At the r2SCAN level, Sc$_{2}$MgO$_{4}$ (Fd$\bar{3}$m) shows a ρ of 3.54 g cm⁻³, a decomposition energy (negative if stable) of 45 meV per atom and a cohesive energy (E$_{coh}$) of 6.58 eV/atom.

According to r2SCAN, the (01-12) surface of Fe3SnGe (R-3m) has a surface energy of 1.2 J/m^2.

According to r2SCAN, a (01$\bar{1}$2)-oriented surface of Hf$_{5}$PdMg$_{6}$Br$_{36}$ (P321) has a surface energy of 0.1 J/m^2.

At the G₀W₀@r2SCAN (with r2SCAN's spin-orbit coupling added) level, ordered SnTe$_{0.25}$Se$_{0.75}$ (Cmc2$_{1}$) shows a smallest direct bandgap in single-shot GW (G₀W₀) with spin–orbit effects of 1.24 eV and a theoretical E$_{g}$,dir − E$_{g}$ (G0W0+SOC) of 0.21 eV.

According to r2SCAN+rVV10, SnZn$_{3}$Ni$_{2}$ (Fd$\bar{3}$m) has a ρ of 8.36 g cm⁻³, a decomposition energy (negative if stable) of 131 meV per atom, a cohesive energy (E$_{coh}$) of 3.15 eV/atom and a DOS at the Fermi level of 0.37 per eV per atom.

At the r2SCAN level, CuRb$_{2}$P (Pnma) shows a formation energy of -0.3 eV/atom.

According to HSE06, rhombohedral double perovskite TaBiBa$_{2}$O$_{6}$ has a theoretical band gap E$_{g}$ of 3.6 eV. Experiment gives TaBiBa2O6 (R-3) a band gap of 3.2 eV (film, 40 nm, optical absorption).

According to r2SCAN+rVV10, As$_{4}$S$_{29}$ (P1) has a formation energy of 0.0 eV/atom.

At the r2SCAN level, TlHf21Sb13N15 (R3) shows a volume of 20 Å³/atom.

At the r2SCAN level, a (116)-oriented surface of Ga$_{3}$Zr (I4/mmm) shows a vacuum work function of 4.2 eV.

According to RPBE, a (001)-oriented surface of Zr$_{2}$Si$_{3}$ (Pmma) (slab: large) has an E$_{ad}$ of H using RPBE of -0.16 eV, an adsorption energy of OH calculated with the RPBE functional of -0.69 eV and a RPBE-calculated ΔE$_{ads}$(H) − ΔE$_{ads}$(OH) of 0.52 eV.

According to r2SCAN, Al$_{2}$ZnRh (P6$_{3}$mc) has a volume of 15 Å³/atom.

According to r2SCAN+rVV10, VCu$_{2}$CsS$_{4}$ (Ama2) has a K$_{0}$ of 29 GPa.

According to r2SCAN+U, Mg4Mo2O9 (C2/c) has a G of 72 GPa and a Young's modulus (Y) of 188 GPa.

At the r2SCAN level, the (221) surface of L12 YPt3 (Pm-3m) shows a vacuum work function of 4.1 eV.

At the BEEF-vdW against the same mixture relaxed again level, Y$_{4}$Ge$_{3}$ (I$\bar{4}$3d) (compare: mixture) shows a BEEF-vdW decomposition energy ΔE$_{d}$ (compound minus competing-phase mixture) of -16 meV per atom.

According to HSE06, rocksalt PbSe (Fm$\bar{3}$m) has a theoretical E$_{g}$^dir of 0.78 eV and a ρ of 8.09 g cm⁻³. Experimentally, it has a smallest direct gap of 0.29 eV (rocksalt, 300 K) and a density of 8.1 g/cm³ (clausthalite, 288 K).

At the r2SCAN level, a (110)-oriented surface of AlCd$_{2}$LiTe$_{4}$ (I$\bar{4}$) shows a surface energy of 0.4 J/m^2.

At the r2SCAN level, NdAlO3 (R-3c) shows a formation energy of -3.6 eV/atom. In experiments on NdAlO3 (R-3c), the formation enthalpy is -1794.1 kJ/mol (perovskite, 298 K).

According to r2SCAN, YbB$_{4}$ (P4/mbm) (remark: the magnetic order is undecided) has a net magnetic moment μ of 0.0 μB/atom.

At the r2SCAN level, Ba$_{2}$O$_{6}$ (C2/m) (remark: the magnetic order is undecided) shows a net magnetic moment μ of 0.1 μB/atom.

According to r2SCAN, a (010)-oriented surface of Ta$_{16}$PtZn$_{7}$O$_{48}$ (C2/m) has a surface energy of 1.1 J/m^2.

At the r2SCAN+rVV10 level, ZnSe$_{2}$ (P4$_{2}$/m) shows a volume of 25 Å³/atom.

According to r2SCAN+D4, the (021) surface of TiTe5 (Cmcm) has a vacuum work function of 4.6 eV.

According to r2SCAN, Ir$_{3}$Si$_{7}$ (Im$\bar{3}$m) has a net magnetic moment μ of 0.0 μB/atom.

At the the study of a defect (r2SCAN+rVV10, against HSE06's band edges) level, H at an interstitial site (H$_\text{i}$) in SnMgCaTe$_{3}$ (P3m1) shows an E$_{f}$(defect) at E$_{F}$ = (E$_{V}$ + E$_{C}$)/2 for the most favorable chemical potentials of 1.47 eV.

According to r2SCAN, thortveitite (Sc2Si2O7) (C2/m) has a theoretical E$_{g}$^dir of 5.13 eV.

At the PBEsol level, SrBa$_{2}$Na$_{6}$Te$_{6}$ (R$\bar{3}$) shows a net magnetic moment μ of 0.0 μB/atom.

According to r2SCAN+rVV10, Be$_{4}$CuPd (F$\bar{4}$3m) has a volume of 9 Å³/atom.

At the r2SCAN level, BiGa$_{16}$Y$_{7}$ (P6/mmm) shows a formation energy of -0.6 eV/atom.

According to r2SCAN+rVV10, ThSc3Zr6Pt7Au3Pb7Sn3 (R3m) has a volume of 23 Å³/atom.

According to r2SCAN, the (001) surface of HgIr2Se4 (P21/m) has a surface energy of 0.3 J/m^2.